crystal  symmetry  system  theory  remark  result  lab value
Nb3Al (triniobium aluminide)  P4/mmm  -  HSE06  doubtful: it includes the strain energy of another functional's geometry  ΔEf -0.23 eV per atom  Nb3Al (Pm-3n): formation enthalpy = -77 kJ/mol, or -0.2 eV/atom (powder, 298 K, Knudsen effusion vapour pressure)
CsTiI3  P63/mmc  +1% biaxial strain in the (10-10) plane  PBEsol  -  lattice constant c 6.353 Å; ρ_calc 5.036 g cm⁻³; average nearest-neighbour interatomic distance 3.060 Å; minimum first-shell coordination distance d_min of Cs 3.956 Å; longest Cs bond length in the first coordination shell 4.139 Å; (10-10) out-of-plane strain -0.799 %  -